DFT results

Calculations on rhombohedral perovskite AlLaO3 with r2SCAN0 yield a calculated band gap of 6.43 eV. As measured, AlLaO3 (R-3c) has a band gap of 5.6 eV (perovskite). Calculations on alpha-NiS (P63/mmc) with HSEsol yield a calculated band gap of 0.00 eV. Experimentally, it has a band gap of 0.15 eV (hexagonal NiAs-type, low-temperature phase, single crystal, optical reflectivity). With DFT-r2SCAN, we obtain for PbHg2MgTe2S2 (C2) a calculated band gap of 1.43 eV. Calculations on ordered CdS0.75Te0.25 (Cm, monoclinic) with HSE12s yield a calculated band gap of 1.32 eV. With optB86b-vdW, we obtain for AlC2Hf4Ti (P-6m2, hexagonal) a calculated band gap of 0.00 eV. With HSE12s, we obtain for B2FeMn3 (Fmm2, orthorhombic) a calculated band gap of 0.00 eV. Calculations on ordered Hf0.25Zr0.75Ga (Cm, monoclinic) with HSEsol yield a calculated band gap of 0.00 eV. Calculations on ordered In0.25Al0.75P (P3m1, trigonal) (+6.75% [0001]/[1-100] shear strain) with DFT-HSE06 yield a calculated band gap of 2.06 eV. With DFT-HSE06, we obtain for O6Pd2RaSr (P3m1, trigonal) a calculated band gap of 3.35 eV. Calculations on ordered Ta0.5Nb0.5W0.5Mo0.5 (I4/mmm, tetragonal) ((001)-plane biaxial strain: -1%) with DFT-HSE06 yield a calculated band gap of 0.00 eV. Calculations on CaCdCu4 (F-43m) with DFT-HSE06 yield a calculated band gap of 0.00 eV. Calculations on In2O3S3Si2 (P1, triclinic) (uniaxial [001] strain of -2%) with DFT (LDA) yield a calculated band gap of 1.47 eV. With DFT-r2SCAN, we obtain for AuGa2Mg4Pt3 (C2, monoclinic) ((001)-plane biaxial strain: +1%) a calculated band gap of 0.00 eV. With r2SCAN+SOC, we obtain for In2PdNi (P4/mmm) (+4.5% shear strain between [001] and [100]) a calculated band gap of 0.00 eV. With DFT (LDA), we obtain for N2VY (R-3m, rhombohedral) (lattice parameters set to YTaN2 values) a calculated band gap of 0.00 eV. Calculations on Ti4PAsBiSb (P2/m) (+3% biaxial strain in the (001) plane) with DFT (LDA) yield a calculated band gap of 0.00 eV.